* trigonal La3Sn2Ga (space group P-3m1): HSE06 mean atomic volume 30.0 Å³ per atom
* tetragonal CaHgF4 (space group P4/mmm): r²SCAN+D3(BJ) median energy of optical transitions 11.71 eV
* monoclinic CdAlSiN3 (space group P21), -3% (100) biaxial strain: HSE06 d_max from Al to its first coordination shell 1.879 Å, strain perpendicular to the (100) plane 2.414 %
* V (space group Pm-3n): optB86b-vdW electronic density of states near the Fermi level (within about 0.2 eV) 1.371 states/eV per atom
* monoclinic Cl (elemental chlorine) (space group P21/c), pressure: 4.5 GPa: G0W0+BSE binding energy of the first direct exciton 1.028 eV, first bright exciton energy E_X 3.393 eV, 589 nm refractive index with excitonic contributions included 2.360
* trigonal LaAgSeS (space group P3m1): PBEsol hole conductivity effective mass (directional harmonic mean) 0.538 m₀, Hill-averaged shear modulus G_H 15.01 GPa, isotropic Young's modulus in the Voigt–Reuss–Hill (VRH) scheme 41.57 GPa, stiffness matrix element C11 100.6 GPa, stiffness matrix element C12 42.12 GPa
* monoclinic ordered Zn0.5Hg0.5Se (space group Cm), under uniaxial strain of +2% in the [001] direction: HSE06 calculated E_g^dir 0.864 eV
* tetragonal ordered AgIn0.5Ga0.5Te2 (space group I-4), pressure: 4 GPa: r²SCANh calculated E_g^dir 1.443 eV; vs lab value: AgIn0.5Ga0.5Te2 (alloy, I-42d): band gap 1.16 eV (film, 295 K, optical absorption edge)
* orthorhombic ordered MgP0.5Sb1.5 (space group Cmc21): MACE-MPA-0 (machine-learned potential) mean atomic volume 31.4 Å³ per atom
* monoclinic NaIn2GaI4 (space group P2/m): PBEsol (remark: doubtful) ε_∞ (isotropic average) 7.255, directionally averaged long-wavelength refractive index 2.693
* cubic Mn2CoGa (space group F-43m): OFR2 (remark: doubtful: the run may have ended in a false, metastable or unconverged electronic or spin state) mean atomic volume 12.4 Å³ per atom
* cubic Sr2AgAs (space group Fm-3m): HSE06 calculated energy band gap 0.27 eV